| Crystal | Space group | Case | Method | Remark | Result | experiment |
|---|---|---|---|---|---|---|
| CdZn3S3Te | Cm, No. 8 | +3% uniaxial strain along [100], other dimensions held | PET-OMAD-S (machine-learned potential) | - | energy difference ΔE with respect to the unstrained lattice 6.412 meV/atom; uniaxial stress (+ tensile, − compressive) 2.960 GPa | - |
| Al3NPAs | P3m1 | - | PET-OMAD-S (machine-learned potential) | without LO-TO splitting | highest-frequency Γ mode without LO–TO splitting 666 cm⁻¹ | - |
| ZrPbO4 | I4_1md, No. 109 | - | PBEsol | - | volume 13 A^3/atom | - |
| InGa3P2Sb2 | P-4m2, No. 115 | -3% biaxial strain in the (001) plane, other dimensions held | HSE06 | without LO-TO splitting | highest-frequency Γ mode without LO–TO splitting 358 cm⁻¹ | - |
| Sn2Ge7Si | P1, No. 1 | - | HSE03 | - | harmonic average of the effective mass of holes over crystal directions 0.058 m0; E_mix (ref. Ge9Si and Sn9Si, both I-4) 23.61 meV/atom | - |
| Hf3ZrSn2 | P-4m2, No. 115 | -1.5% biaxial strain in the (001) plane, other dimensions held | r²SCAN | - | density of electronic states g(E) within roughly 0.2 eV on either side of the Fermi level 0.632 states/eV per atom; energy difference ΔE with respect to the unstrained lattice 7.024 meV/atom; mean in-plane normal stress in the tension-positive convention -3.502 GPa | - |
| K2Sn2PSb | P3m1, No. 156 | on the lattice of Rb2Sn2PSb | LDA | without LO-TO splitting | highest-frequency Γ mode without LO–TO splitting 272 cm⁻¹ | - |
| TaVWRu | P4mm, No. 99 | -3% uniaxial strain along [110] | PET-MAD-S 1.6 (machine-learned potential) | without LO-TO splitting | highest-frequency Γ mode without LO–TO splitting 285 cm⁻¹ | - |
| Rb2HgZnF6 | Fm-3m | - | PBEsol | - | electron effective mass 0.41 m0 | - |
| AgGa2AsTe2 | I-4m2, No. 119 | - | PBE0+SOC | - | volume 28 A^3/atom | - |
| defect chalcopyrite MnGa2Se4 | - | -2.4% biaxial strain in the (001) plane | r²SCAN | - | volume 25 A^3/atom | unstrained MnGa2Se4 (I-4): volume = 24.76 Å³/atom (diffraction) |
| Cd4SnSiO8 | I-4, No. 82 | on the lattice of Zn4SnSiO8 | ωB97X | - | theoretical E_gap 7.3 eV | - |
| ThCdNAs | R-3m, No. 166 | -1.5% uniaxial strain along [11-20] | PBEsol | without LO-TO splitting | highest-frequency Γ mode without LO–TO splitting 520 cm⁻¹ | - |
| Na2YBiTe3Se | Pm, No. 6 | - | r²SCAN+D3(BJ)-ATM | doubtful | electron effective mass 0.23 m0 | - |
| alpha-LiIO3 | - | - | r²SCAN | without LO-TO splitting | highest-frequency Γ mode without LO–TO splitting 816 cm⁻¹ | highest zone-centre phonon = 848 cm⁻¹ (single crystal, E1 polar mode, Raman) |
| ZnSiN2 | R-3m | - | r²SCAN | - | lattice parameter along the a axis 2.821 angstrom; unit-cell parameter c 14.91 angstrom; volumetric mass density 5.889 g/cm3; ⟨dNN⟩ 1.986 angstrom; min. Zn–1NN distance 2.199 angstrom; maximum first-shell bond length around zinc 2.199 angstrom | - |
| BaPdSiGe2 | I4mm | - | HSE06 | doubtful: it includes the strain energy of another functional's geometry | formation enthalpy -0.6 eV/atom | - |
| ε-TiO | - | +1.5% biaxial strain in the (0001) plane | WC | - | density of electronic states g(E) within roughly 0.2 eV on either side of the Fermi level 0.159 states/eV per atom | - |
| Cd3BeSeTe3 | Pmm2 | - | r²SCAN | - | electron effective mass 0.13 m0 | - |
| TiP-type HfP | - | - | MS-B86bl | - | formation enthalpy -1.3 eV/atom | - |
| CaMgAgAuZn | C222_1, No. 20 | - | HSE06 | - | theoretical E_gap 0.0 eV | - |
| CsNa2Bi | Fm-3m | - | PET-OMat-S (machine-learned potential) | - | formation enthalpy -0.3 eV/atom | - |
| HfRe | Pm-3m | - | r²SCAN | - | volumetric mass density 17.43 g/cm3; ⟨dNN⟩ 2.826 angstrom; lattice parameter along the a axis 3.263 angstrom; average nearest-neighbor distance at the 8-coordinate Hf site 2.826 angstrom | - |
| B3NP2 | Imm2, No. 44 | -1.5% uniaxial strain along [010] | GFN1-xTB (tight binding) | - | volume 10 A^3/atom | - |